Computed values

[GW (G0W0@PBE)] rhombohedral InAl₃O₆ (space group R3, no. 146): calculated lowest direct bandgap = 5.638 eV
[GFN1-xTB (tight binding)] MoSSe (space group P-6m2), +3.6% biaxial strain in the (0001) plane, other dimensions held (remark: doubtful: it relaxed to a cell whose proportions differ from the given one's by over 8%): calculated lowest direct bandgap = 0.298 eV
[DFT (PBEsol)] hexagonal GeO₂ (space group P6₃/mmc, no. 194) (remark: doubtful): calculated lowest direct bandgap = 2.412 eV [observed: GeO2 (rutile, P42/mnm): band gap = 4.6 eV]
[GW (G0W0@PBE)] tetragonal ScInN₂ (space group P4/mmm, no. 123): calculated lowest direct bandgap = 1.555 eV
[GLLB-SC] rhombohedral ZrSn₃S₈ (space group R3̄m, no. 166): calculated lowest direct bandgap = 1.754 eV
[DFT (PBEsol)] tetragonal ScAlN₂ (space group P4/mmm, no. 123), +0.8% (100) biaxial strain: calculated lowest direct bandgap = 0.578 eV
[HSE06 hybrid DFT] cubic AlN (space group Fm3̄m, no. 225): calculated lowest direct bandgap = 6.943 eV [observed: AlN (F-43m): smallest direct gap = 5.93 eV (film, spectroscopic ellipsometry)]
[HSE06 hybrid DFT] WS2, sheet: calculated lowest direct bandgap = 2.521 eV